Calculated properties

HSE06 run on BaTa2O6 (space group P4/mmm) finished: calculated minimum direct band gap = 4.01 eV; vs measured: BaTa2O6 (tetragonal, P4/mbm): band gap 3.8 eV
the learned potential PET-OMat, at its own relaxed structure and not DFT's run on InCu2Pt2Ho (space group P-4m2) finished: volume V from ML-potential-only geometry optimization = 17.14 Å³/atom, formation energy E_f from a purely MLIP-based relaxation = -0.581 eV atom⁻¹, energy above hull after MLIP-only relaxation = 67 meV per atom
r²SCAN+rVV10 run on HgAuAgP2 (space group Cmcm) finished: E_f = -0.1 eV atom⁻¹
r²SCAN+U run on perovskite CrSrO3 finished: highest magnetic moment on any atom = 1.72 μ_B, volume magnetization μ0M = 0.00 T, absolute value of the spin polarization at EF = 0.0 %, energy gain of the FM state over the most stable alternative spin configuration = -44 meV per magnetic atom; vs measured: CrSrO3 (tetragonal perovskite, P4/mmm): ordered moment 0.8 μB (for Cr, minority tetragonal phase)
r2SCAN run on NbTi2Mg2N5 (space group I41/a), treated as non-magnetic finished: calculated energy band gap = 0.0 eV
r²SCAN+rVV10 run on NaSbTeSe (space group Pm) finished: E_f = -0.6 eV atom⁻¹
r2SCAN run on Au3CaGe2 (space group Imma) finished: D_calc = 10.51 g/cm^3, energy relative to competing phases = 196 meV per atom, cohesive energy per atom = 3.59 eV atom⁻¹, D(EF) = 0.40 per eV per atom
r²SCAN+rVV10 run on FePSe3 (space group P-1) finished: highest magnetic moment on any atom = 3.44 μ_B, volume magnetization μ0M = 0.00 T; vs measured: FePSe3 (R-3): ordered moment 4.2 μB (for Fe, at 1.5 K, by neutron diffraction, on a powder)